First-principles data

Formula, Space group, System, Method, Remark, Result, experimental value
Ag2CuSn, "Pmn2_1, No. 31", under 8 GPa, CHGNet 0.3.0 (machine-learned potential), -, mean atomic volume 16.6 Å3/atom, -
ordered W0.75Mo0.25Te2, "P-6m2, No. 187", -, rev-vdW-DF2, -, mean atomic volume 25.4 Å3/atom, -
iron(III) titanate, "Cmc2_1, No. 36", "uniaxial strain ∥ [100]: +3%, transverse dimensions constant", DFT (PBE), doubtful, E_strained − E_unstrained 7.486 meV atom⁻¹, -
ordered Mg0.2Zn0.8S0.6Se0.4, "R3m, No. 160", under biaxial strain of -0.8% in the (0001) plane, rSCAN, -, hole effective mass (harmonic mean over directions) 0.418 m_0, -
VSnS2Se2, -, two-dimensional crystal, DFT (PBEsol), -, density of states N(E) averaged over approximately EF ± 0.2 eV 0.447 states/eV per atom, -
WSiC2, "P3m1, No. 156", under biaxial strain of -2.4% in the (0001) plane, DFT (PBEsol), -, computed E_gap 0.00 eV, -
K4ZnP2, "C222_1, No. 20", under biaxial strain of +4.5% in the (001) plane, DFT-LDA, -, electron effective mass 0.24 m_0, -
Ge2Sn, "P3m1, No. 156", under biaxial strain of -0.75% in the (0001) plane, DFT (PBE), doubtful, E_strained − E_unstrained 1.168 meV atom⁻¹, -
zinc metavanadate, "C2/m, No. 12", under biaxial strain of +2.4% in the (100) plane, DFT-LDA, doubtful: this method may have relaxed the cell to another structure than the given one, computed E_gap 2.31 eV, "ZnV2O6 (C2): optical gap = 2.09 eV (from a Tauc plot for an indirect gap, at an unstated temperature, by diffuse reflectance, on a powder)"
Os2CdZn4Ga, "R-3m, No. 166", -, DFT-LDA, -, formation energy from the elements 0.29 eV per atom, -
W3O5S4, "Amm2, No. 38", -, rev-vdW-DF2, -, computed minimum direct band gap 0.159 eV, -
diantimony tritelluride, "R-3m, No. 166", under biaxial strain of -3% in the (0001) plane, r2SCAN+rVV10, without LO-TO splitting, highest-frequency Γ mode without LO–TO splitting 185 cm-1, "unstrained Sb2Te3 (rhombohedral, R-3m): highest zone-centre phonon = 165 cm⁻¹ (Raman spectroscopy)"